IrSb (P63mc)
functional: DFT-HSE06
density of states within about 0.2 eV of the Fermi level: 0.382 states/eV per atom
mean Fermi velocity: 6.649 10⁵ m/s

Mn5Ga2Pb (I-4m2)
functional: PBEsol+DMFT
remark: not the ground state
largest lasting moment of a d shell in the paramagnet: 3.167 μB
largest instantaneous moment of a d shell: 3.402 μB

MnPtNi$_{2}$ (P4/mmm, tetragonal)
functional: SevenNet-l3i5 (machine-learned potential)
volume: 12.7 Å³/atom

K$_{5}$PtAgO$_{2}$ (P4/mmm, tetragonal)
functional: DFT-HSE06
computed band gap: 0.70 eV

Ga5AlN6 (Pmm2)
functional: DFT-HSE06
computed smallest direct gap: 3.321 eV

MgMnCu$_{4}$Zn$_{2}$ (P4/mmm, tetragonal)
functional: DFT-PBEsol
formation energy: -0.02 eV/atom

CrNi$_{5}$C$_{2}$N$_{2}$ (Cm, monoclinic)
functional: DFT-PBEsol
volume: 8.5 Å³/atom

AgCd$_{2}$GaSe$_{4}$ (Cm, monoclinic), biaxially strained by +1% in the (010) plane
functional: DFT-HSE06
computed band gap: 0.62 eV
measured: unstrained AgCd2GaSe4 (Pmn21): band gap 1.7 eV (293 K, optical absorption edge)

Ta2Sn2S7Se (P3m1), at 0.5 GPa
functional: HSE12s
density of states within about 0.4 eV of the Fermi level: 0.258 states/eV per atom

Ba4Ni (Fdd2)
functional: DFT-r2SCAN
remark: doubtful
shortest distance from Ni to its first shell of neighbours: 3.006 Å

Mg$_{3}$ZnPb$_{2}$S$_{4}$Se$_{2}$ (P1, triclinic), biaxially strained by -1.5% in the (001) plane
functional: DFT-HSE06
volume: 26.2 Å³/atom

Pb$_{2}$Ag$_{2}$Bi$_{2}$Se$_{3}$S$_{3}$ (Pm, monoclinic)
functional: DFT-r2SCAN
density: 7.249 g/cm³
mean distance to the nearest neighbour: 2.728 Å
lattice constant a: 8.674 Å
lattice constant b: 4.086 Å
lattice constant c: 9.092 Å
β of the conventional cell: 101.0 °

Ca$_{2}$CoTeO$_{6}$ (P2$_{1}$/c, monoclinic), AFM, alternating (001) planes
functional: DFT-r2SCAN
density: 5.124 g/cm³
mean distance to the nearest neighbour: 2.027 Å

Pb$_{5}$GeO$_{8}$ (P$\bar{1}$, triclinic), biaxially strained by -1% in the (001) plane
functional: rev-vdW-DF2
remark: doubtful
electron effective mass: 1.45 m_e

GdAgO$_{2}$ (R$\bar{3}$m, rhombohedral)
functional: DFT-PBEsol
elastic constant C44: 8.46 GPa
largest spin moment on one atom: 6.763 μB
Poisson's ratio (Hill average): 0.389

Mg2Ta2O7 (C2/m), -1.5% uniaxial strain along [100], other dimensions held
functional: DFT-r2SCAN
onset of strong absorption (10 per μm): 5.080 eV
reflectance at 589 nm: 10.24 %
refractive index at 589 nm: 1.941
extinction coefficient at 589 nm: 0.000
refractive index at 193 nm: 2.250
extinction coefficient at 193 nm: 0.524

barium hexafluorostannate (Fm-3m), +1.6% biaxial strain in the (111) plane, other dimensions held
functional: PET-MAD-S 1.6+D3(BJ) (machine-learned potential)
energy relative to the unstrained cell: 2.982 meV/atom
mean in-plane stress, positive in tension: 1.208 GPa

SrCo$_{2}$Ga$_{5}$ (Immm, orthorhombic)
functional: PET-OMat-S (machine-learned potential)
bulk modulus: 66 GPa

IrCr$_{2}$SbO$_{8}$ (Cmmm, orthorhombic)
functional: DFT-PBEsol
magnetic moment: 0.33 μB/atom

LiCu$_{7}$O$_{4}$ (C2/m, monoclinic)
functional: DFT-PBEsol
computed smallest direct gap: 0.965 eV

HfNi$_{6}$Ge$_{6}$ (P6/mmm, hexagonal), biaxially strained by -1.5% in the (0001) plane
functional: DFT-r2SCAN
density of states within about 0.4 eV of the Fermi level: 0.558 states/eV per atom
energy relative to the unstrained cell: 6.047 meV/atom
mean in-plane stress, positive in tension: -5.025 GPa

Sr3CaO4 (Pm-3m)
functional: AM05+U
electron effective mass: 0.53 m_e

Mg$_{2}$Sn$_{3}$ZnO$_{6}$ (Pm, monoclinic)
functional: rev-vdW-DF2
remark: doubtful
hole mass (harmonic mean over directions): 1.739 m_e

Ti6CoPd (Pm-3)
functional: DFT-HSE06
formation energy: -0.11 eV/atom

Sn$_{5}$Cd$_{2}$Se$_{3}$Te$_{4}$ (Imm2, orthorhombic)
functional: PET-OMAD-S (machine-learned potential)
lowest optical phonon at the zone centre (negative if imaginary): -49.59 cm⁻¹

Ba$_{2}$N$_{6}$IBr (Pm, monoclinic)
functional: DFT-HSE06
computed smallest direct gap: 4.595 eV

Na$_{2}$AlFeO$_{4}$ (P2/m, monoclinic)
functional: DFT-PBEsol
largest spin moment on one atom: 3.860 μB

Nb$_{3}$Zn$_{2}$ (I4/mmm, tetragonal)
functional: SOGGA
density of states within about 0.2 eV of the Fermi level: 0.800 states/eV per atom

In$_{2}$GaAlSb$_{4}$ (Amm2, orthorhombic), (001) in-plane biaxial strain of +1%, no out-of-plane cell relaxation
functional: MACE-MPA-0 (machine-learned potential)
energy relative to the unstrained cell: 1.980 meV/atom
mean in-plane stress, positive in tension: 0.945 GPa

C7H6P2 (P21)
functional: HSE06+D3
mean distance from the P site to its first shell of neighbours: 1.758 Å

MnFeHfGe$_{2}$ (I$\bar{4}$m2, tetragonal)
functional: DFT-r2SCAN
magnetic moment: 1.08 μB/atom

Sn$_{5}$SiGe$_{6}$ (P3m1, trigonal), biaxially strained by -3% in the (0001) plane
functional: DFT-r2SCAN
volume: 26.2 Å³/atom